Calculations on Cr2VTe4 (space group C2/m) with MACE-MPA-0 (machine-learned potential) yield a volume of 24 Å³ per atom.
With LAK, we obtain for BePbF4 (space group Pnma) a mean electron mass of 0.78 electron masses.
Calculations on HfSSe (space group P3m1) (under biaxial strain of +1% in the (0001) plane) with PBE+D3(BJ) (remark: without LO-TO splitting) yield a top optical phonon of 299 cm⁻¹.
Calculations on La4AgAuCu2Se8 (space group P2) (under uniaxial strain of -3% in the [010] direction) with PET-OMat-S (machine-learned potential) yield a volume of 25 Å³ per atom.
Measurements on LaTiO3 (phase not stated) find a saturation moment per atom of 0.0014 μB (polycrystal, 4.2 K, weak ferromagnet, approximate value). With LDA, we obtain for lanthanum titanium trioxide (space group P-3m1) a net moment of 0.0 μB per atom.
With PBEsol, we obtain for EuTiO2S (space group P4/mmm) (remark: doubtful) a density of states within about 0.2 eV of the Fermi level of 0.697 states/eV per atom and a spin polarisation near the Fermi level of 76.62 %.
Experimentally, unstrained BaMnSb2 (D023, I4/mmm) has a = 4.53, c = 24.34 Å. With PBE, we obtain for BaMnSb2 (space group I4/mmm) (under uniaxial strain of +0.75% in the [110] direction) a lattice constant a of 4.482 Å, a lattice constant c of 24.56 Å, a density of 5.867 g/cm³, a mean distance to the nearest neighbour of 3.056 Å, a shortest distance from Mn to its first shell of neighbours of 2.739 Å and a longest distance from Mn to its first shell of neighbours of 2.739 Å.
Calculations on a two-dimensional crystal of MgSiS3 with HSE06 yield a calculated band gap of 0.0 eV.
With PBEsol, we obtain for Mn2NiCu (space group R3m) (sheared by +1.2% between the [0001] and [11-20] axes) a density of states within about 0.2 eV of the Fermi level of 1.231 states/eV per atom, a mean Fermi velocity of 2.431 10⁵ m/s, an energy relative to the unstrained cell of 0.393 meV/atom and a shear stress of 0.992 GPa.
With PBEsol, we obtain for CaPbTi2O6 (space group P4mm) a volume of 12 Å³ per atom.
Calculations on L10 CoPt (space group P4/mmm) with MACE-MPA-0 (machine-learned potential) yield an energy relative to the CsCl type structure of -169.4 meV/atom.
Experimentally, In (I4/mmm) has a plasma energy of 10.9 eV (unrestricted Drude plus two-Lorentz fit). With r2SCAN+rVV10, we obtain for indium metal (space group I4/mmm) a density of states within about 0.2 eV of the Fermi level of 0.417 states/eV per atom, a mean Fermi velocity of 15.99 10⁵ m/s, a Drude plasma energy (mean over directions) of 11.01 eV, a Drude plasma energy (in the basal plane) of 11.23 eV, a Drude plasma energy (along c) of 10.56 eV and a resistivity times mean free path, ρλ (mean over directions) of 6.964 10⁻¹⁶ Ω m².
Calculations on InAlN2 (space group Cm) (under uniaxial strain of -0.75% in the [010] direction) with PBEsol yield a lattice constant a of 12.15 Å, a lattice constant b of 3.282 Å, a lattice constant c of 5.786 Å, a density of 5.526 g/cm³, a mean distance to the nearest neighbour of 1.957 Å and a shortest distance from Al to its first shell of neighbours of 1.868 Å.
Calculations on ZnGa2 (space group P4/mmm) with PBE (remark: without LO-TO splitting) yield a top optical phonon of 189 cm⁻¹.
With PBE+D3(BJ), we obtain for Mo2Se3Te (space group P3m1) (P3m1 atomic arrangement with 6% mixed pairs) a volume of 21 Å³ per atom.
With r2SCAN, we obtain for IrCo2Si6 (space group P-3m1) a density of 6.596 g/cm³, a mean distance to the nearest neighbour of 2.294 Å, a lattice constant a of 3.819 Å, a lattice constant c of 9.539 Å and a mean distance from the Ir site to its 8 nearest neighbours of 2.446 Å.
With LDA, we obtain for BaSn2PAs (space group P4mm) (at 1.5 GPa) (remark: doubtful) a density of states within about 0.2 eV of the Fermi level of 0.409 states/eV per atom.
Calculations on K4ZnP2 (space group C2221) (under biaxial strain of +1.5% in the (001) plane) with PBEsol yield a calculated band gap of 1.1 eV.
Experiment gives Pt3Sn (Pm-3m) a volume of 16.00 Å³/atom (diffraction). Calculations on L12 Pt3Sn (space group Pm-3m) with LDA yield a volume of 16 Å³ per atom.
With HSE03, we obtain for BiSbTe3 (space group R3m) a calculated smallest direct gap of 0.243 eV.
Calculations on Sb2V2P3Cl3 (space group Pmm2) (pressure: 1 GPa) with AM05 yield a volume of 21 Å³ per atom.
With HSE06, we obtain for a two-dimensional crystal of GeSb2S4 (uniaxial strain εyy = -1.2%, y in-plane and ⊥ shortest lattice vector) (remark: doubtful: the step to a band edge, which was taken from another method's bands, may not hold here) an ionization potential of 5.2 eV.
With r2SCAN, we obtain for ScSi2TaO8 (space group I-4m2) a mean electron mass of 1.92 electron masses.
Experimentally, ZnSe (F-43m) has a band gap of 2.7 eV (p-type). Calculations on 6H-zinc monoselenide (+3% [1-100] uniaxial strain, lateral dimensions fixed) with HSE06+D3(BJ) yield a calculated smallest direct gap of 2.358 eV.